Calculated properties

Measurements on unstrained MoAs2 (C2) find a volume of 16.77 Å³/atom (diffraction). With r2SCAN meta-GGA, we obtain for molybdenum diarsenide [Cmc2₁] (+2% biaxial strain parallel to (001)) a volume of 17.5 Å^3/atom.

Calculations on ZrS₂I₂ [P1̄] (+1.5% biaxial strain parallel to (001)) with HSE06+D3 yield a theoretical band gap E_g of 2.14 eV.